Computed values

crystal & symmetry & case & functional & remark & result & measured \\
\hline
barium nickelate & P6$_3$mc, no. 186 & $\mathrm{Mo_{Ni}}$, 1 in 6 & HSE06 & - & calculated largest E$_g$ near the Fermi energy 2.785 eV; calculated E$_{gap}$ (HOMO-LUMO) 2.785 eV; net magnetic moment of the simulation cell (spin only) 2 μB; maximum local spin moment 1.635 μB & - \\
(100) Cu$_2$InFeSe$_4$ surface & I$\bar{4}$2m, no. 121 & 8.5 Å film & PBEsol & - & specific surface energy 0.6 J/m² & - \\
CsLiTiF6 & P312 & - & PBEsol & - & Debye temperature from elastic constants 240.7 K & - \\
Fe$_4$Pt$_3$Ni$_9$ & Cmmm, no. 65 & $\mathrm{V_{Pt}}^{0}$ (site 1 of 2), 32-atom cell, from the pure elements & PBEsol & - & energy of formation 2.3 eV & - \\
Ag$_4$Al$_5$ & C2/m, no. 12 & $\mathrm{V_{Al}}^{0}$ (next to 6 Ag and 6 Al), 27-atom cell, Ag-rich & r2SCAN & - & energy of formation 0.4 eV & - \\
HgZn2S2Se & R3m & neutral Zn-on-Hg antisite, 24-atom cell & r2SCAN & - & calculated largest E$_g$ near the Fermi energy 0.759 eV; calculated E$_{gap}$ (HOMO-LUMO) 0.759 eV & - \\
Fe$_{10}$GaSn$_5$ & Immm, no. 71 & - & SevenNet-l3i5 (machine-learned potential) & doubtful: it relaxed to a cell whose proportions differ from the given one's by over 8% & average volume per atom 15 Å3/atom & - \\
(010) VNiSi surface & Pnma, no. 62 & 3.5 Å film & BEEF-vdW & - & magnetic moment 0.3 Bohr magnetons per atom & - \\
Cs$_2$MnCl$_6$ & Fm$\bar{3}$m, no. 225 & $\mathrm{V_{Cl}}^{0}$, 36-atom cell & vdW-DF-cx & - & net magnetic moment of the simulation cell (spin only) 13 μB; maximum local spin moment 3.569 μB & - \\
W$_2$IrCo & P4/mmm, no. 123 & $\mathrm{V_{Co}}^{0}$, 32-atom cell & PBEsol & - & DOS within ~0.4 eV of E$_F$ 0.658 states/eV per atom & - \\
antifluorite magnesium silicide & - & - & r2SCAN & - & calculated direct gap E$_g$,dir 2.480 eV & smallest direct gap = 2.17 eV (roughly, at 77 K, by reflectivity) \\
(11$\bar{2}$0) SrMgZn surface & P$\bar{6}$m2, no. 187 & 9.6 Å film & HSE06 & - & work function Φ 3.1 eV & - \\